PBEsol run on Ba2BiNa2Sb [P-4m2, #115] (remark: doubtful) finished: static dielectric constant ε0 = 11.1
r²SCAN run on orthorhombic perovskite LaO3Y, +2.4% (001) biaxial strain finished: static dielectric constant ε0 = 35.4 [experiment: LaO3Y (Pnma): static permittivity = 29 (film, La2O3 and Y2O3 combined 1:1)]
PBEsol run on Ca2O8Sn3 [C2/m, #12], ε_[010] = -1%, uniaxial finished: static dielectric constant ε0 = 9.6
r2SCAN+D3(BJ) run on Hf2Lu2O5Se2 [I4/mmm, #139], at the lattice parameters of La2Hf2O5Se2 finished: static dielectric constant ε0 = 32.5
r²SCAN run on Al3As3GaP [Cm, #8], biaxially strained by -1.5% in the (010) plane, cell otherwise fixed finished: static dielectric constant ε0 = 10.5
r²SCAN run on AlH8InNa2 [Amm2, #38] finished: static dielectric constant ε0 = 7.2
PBEsol run on RbBrF2 [P63/mmc] finished: static dielectric constant ε0 = 5.4
PBEsol run on ZrGeO4 [I41/amd] finished: static dielectric constant ε0 = 14.9
r²SCAN run on orthorhombic CaGeO3 perovskite, biaxially strained by -2.25% in the (100) plane, cell otherwise fixed finished: static dielectric constant ε0 = 14.8 [experiment: CaGeO3 (perovskite, Pnma): static permittivity = 25 (approximate, decompressed high-pressure phase, infrared reflectivity)]
PBEsol run on Ga4InP5 [I-4m2, #119] finished: static dielectric constant ε0 = 13.1
PBEsol run on monoclinic Ga2S3 [Cc, #9], -1.2% (001) biaxial strain finished: static dielectric constant ε0 = 10.5 [experiment: unstrained Ga2S3 (γ, F-43m): static permittivity = 7.5 (298 K, infrared reflectivity)]
PBEsol run on GeS8Sn3 [C2, #5] finished: static dielectric constant ε0 = 9.8
PBEsol run on Cu2CdCl4 [P-42m], on the lattice of Cu2ZnCl4 (remark: doubtful) finished: static dielectric constant ε0 = 7.9
r²SCAN run on ZnCd2C3N6 [C2/m], +1% biaxial strain in the (010) plane finished: static dielectric constant ε0 = 14.6
r2SCAN+D3(BJ) run on CaNaP [F-43m, #216] finished: static dielectric constant ε0 = 9.1
r2SCAN+D3(BJ)-ATM run on CdCl6InRb [P312, #149] finished: static dielectric constant ε0 = 6.0
r²SCAN run on Ga2Te4Zn [P-42m, #111] (remark: doubtful) finished: static dielectric constant ε0 = 12.0
r²SCAN run on I4InK2Na [P2/m, #10], ε_[010] = +0.75%, uniaxial finished: static dielectric constant ε0 = 9.2
PBEsol run on Br2Cl4Cs2Hf [C2/m, #12], +1% (100) biaxial strain finished: static dielectric constant ε0 = 8.2
PBEsol run on Al2BN2P [Imm2, #44] (remark: doubtful) finished: static dielectric constant ε0 = 10.9
r²SCAN run on AgAsCs2 [Cmcm, #63], biaxially strained by +4.5% in the (001) plane, cell otherwise fixed (remark: doubtful) finished: static dielectric constant ε0 = 13.4
r2SCAN+D3(BJ)-ATM run on BiGa2LaO6 [R3, #146] finished: static dielectric constant ε0 = 40.8
PBEsol run on GeLi2O3 [P212121, #19] finished: static dielectric constant ε0 = 8.2 [experiment: GeLi2O3 (Cmc21): static permittivity = 6.36 (powder, Hakki-Coleman microwave resonator)]
PBEsol run on Al2Be2NP5Si2 [P1, #1] (remark: doubtful: differences from other cells or methods may come from unequal k-meshes, smearings or other settings) finished: static dielectric constant ε0 = 12.9
PBEsol run on BiO6Ra2Y [C2/m, #12] finished: static dielectric constant ε0 = 27.6
PBEsol run on F4Fr5H [I4/m, #87] finished: static dielectric constant ε0 = 11.5
r²SCAN run on Be2Zn3SSe4 [R3m] finished: static dielectric constant ε0 = 8.6
r²SCAN run on AlGaN2 [Cm, #8], ε_[100] = +0.75%, uniaxial finished: static dielectric constant ε0 = 9.0
PBEsol run on Ba3S4Sr [R-3m, #166] finished: static dielectric constant ε0 = 13.9
PBEsol run on MgGa2SiN4 [I-42m], at 3 GPa finished: static dielectric constant ε0 = 9.4
PBEsol run on F4MgRbTl [I4mm, #107], at the lattice parameters of KMgTlF4 finished: static dielectric constant ε0 = 12.7
r²SCAN run on AgAlO2S2Zn2 [Fmm2, #42] (remark: doubtful) finished: static dielectric constant ε0 = 10.0